- orthorhombic Al3As2Sb in No. 44: PW91 (remark: doubtful: it includes the strain energy of another functional's geometry) formation energy from the elements -0.40 eV per atom
- MgCo6Ge6 in P6/mmm: DFT (LDA) average DOS within approximately ±0.4 eV of the Fermi level 0.578 states/eV per atom
- Rh in Fm-3m, neutral Rh interstitial, 27-atom cell, from the pure elements: DFT (r2SCAN) formation energy E_f 7.90 eV
- Al6As2PSb3 in Cm: DFT (PBEsol) CBM effective mass 0.11 mₑ
- (10-10) trigonal HfZr2N3 surface in No. 164, film 11.1 angstroms in thickness: vdW-DF-cx work function 3.41 eV
- chalcopyrite CuGaSe2 in I-42d, (110) surface, 6.0 Å film: r2SCAN+D3(BJ) surface energy γ 0.56 J/m²
- trigonal selenium in No. 154, Sb_Se, substitution level 1/27: hybrid DFT (HSE06) calculated energy separation between the highest filled and lowest empty states 0.000 eV
- cubic CsPbBr3 in Pm-3m: DFT (LDA) calculated energy band gap 1.16 eV
- Si5Ge3 in Cm: DFT (r2SCAN) average nearest-neighbor distance around Si (CN = 4) 2.381 Å, average nearest-neighbor distance around Ge (CN = 4) 2.410 Å
- rock-salt ScN in Fm-3m, neutral Sc vacancy, 32-atom cell: DFT (LDA) calculated largest Eg near the Fermi energy 0.269 eV, calculated energy separation between the highest filled and lowest empty states 0.000 eV [measured: undoped ScN (Fm-3m): band gap 0.9 eV]
- orthorhombic lanthanum dititanate in No. 36: DFT (PBEsol) lattice parameter along the a axis 3.892 Å, length of lattice vector b 25.43 Å, unit cell dimension c 5.529 Å
- BN in P-6m2, sheet, 2 layers: DFT (LDA) (remark: doubtful) IP 6.16 eV
- tetragonal ThRu2Ge2 in No. 139: DFT (r2SCAN) volume per atom 18.2 Å3/atom
- rhombohedral Sn8Sb4Br3Cl in No. 166: DFT (PBE) crystal density 5.563 g/cm³, average nearest-neighbour interatomic distance 3.123 Å, lattice parameter along the a axis 8.990 Å, unit cell dimension c 21.90 Å, average nearest-neighbor distance around Cl (CN = 6) 3.256 Å, average nearest-neighbor distance around Br (CN = 6) 3.282 Å
- rhombohedral cesium dichloroiodide (CsICl2) in No. 166, (11-20) slab, film 6.0 angstroms in thickness: HSE06@PBE calculated energy band gap 3.40 eV
- (110) tetragonal ordered Sn0.25Si0.25Ge0.5 surface in No. 122, 6.3 Å slab, dangling bonds saturated with H: HSE06@PBE calculated lowest direct bandgap 2.018 eV
- TiSnSe4, 2D form: DFT (PBE) average nearest-neighbour interatomic distance 2.616 Å, distance between the outermost atomic planes 3.159 Å, lattice parameter along the a axis 3.647 Å, length of lattice vector b 6.639 Å, average nearest-neighbor distance around Se (CN = 3) 2.667 Å
- tetragonal zirconia (ZrO2) in No. 137, (100) slab, film 5.4 angstroms in thickness: DFT (r2SCAN) conduction band minimum below the vacuum level 2.10 eV [measured: ZrO2 (phase not stated): electron affinity 2.07 eV]
- A-type yttrium oxide in No. 164, neutral V_O (6-fold site), 30-atom host supercell: hybrid DFT (HSE06) calculated largest Eg near the Fermi energy 3.126 eV, calculated energy separation between the highest filled and lowest empty states 2.224 eV [measured: undoped Y2O3 (Ia-3): optical gap 5.61 eV (polycrystal, Tauc analysis of the UV absorption edge)]
- Zn2PBr in P3m1, sheet, 1 layer: DFT (LDA) (remark: doubtful) conduction band minimum below the vacuum level 4.27 eV
- cobalt (Co), (0001) surface slab, ≈14-Å-thick layer: DFT (PBE) average DOS within approximately ±0.2 eV of the Fermi level 0.907 states/eV per atom, spin polarization near the Fermi level -66.43 %, maximum local spin moment 1.745 μ_B
- (100) monoclinic Ru2GaP surface in No. 4, film 9.4 angstroms in thickness: DFT (PBEsol) work function 4.68 eV
- orthorhombic Ta3CN2 in No. 38: DFT (PBE) average DOS within approximately ±0.2 eV of the Fermi level 0.221 states/eV per atom
- (11-20) trigonal ordered W0.5Mo0.5N surface in No. 156, film 4.4 angstroms in thickness: DFT (PBEsol) average DOS within approximately ±0.2 eV of the Fermi level 0.480 states/eV per atom